When Nb2LiNaO6 (R3, #146) (applied [0001]–[11-20] shear of +2.25%) is calculated with PBE0, the theoretical minimum direct band gap is 5.271 eV.
When a sheet of Sb2SeTe2 is calculated with WC, the theoretical minimum direct band gap is 0.971 eV.
When AlGa5N6 (P3m1, #156) is calculated with HSE06@PBE, the theoretical minimum direct band gap is 3.473 eV.
When Mg2ZnO3 (Immm) is calculated with HSE06@PBE, the theoretical minimum direct band gap is 4.939 eV.
We ran GGA-PBE on beta-SnTe (+2% (001) biaxial strain) and found that its theoretical minimum direct band gap is 0.156 eV. Experiment gives unstrained SnTe (Fm-3m) a band gap of 0.3 eV (0 K).
When β-Si3N4 (P63/m) (-1.2% uniaxial strain along [1-100]) is calculated with HSE06@PBE, the theoretical minimum direct band gap is 6.003 eV. Experiment gives unstrained Si3N4 (γ, spinel, Fd-3m) a band gap of 5.05 eV (direct).
We ran HSE06@PBE on InGa2AlO6 (Cm) (-0.75% biaxial strain in the (010) plane) and found that its theoretical minimum direct band gap is 3.698 eV.
When ordered In0.75Ga0.25As (P-43m, #215) is calculated with HSEsol, the theoretical minimum direct band gap is 0.214 eV. Experiment gives In0.75Ga0.25As (alloy, F-43m) a band gap of 0.57 eV (12 K, band-to-band photoluminescence peak).
We ran GW (G0W0 from PBE) on antifluorite Rb2O (Fm-3m, #225) and found that its theoretical minimum direct band gap is 3.400 eV.
When Cd2PbSe3 (I-4m2) is calculated with HSE, the theoretical minimum direct band gap is 1.602 eV.
When TiZrHf2S8 (P-42m, #111) is calculated with HSE03, the theoretical minimum direct band gap is 1.338 eV.
We ran r²SCAN on Ca2ZrTiO6 (P4/mmm) and found that its theoretical minimum direct band gap is 2.398 eV.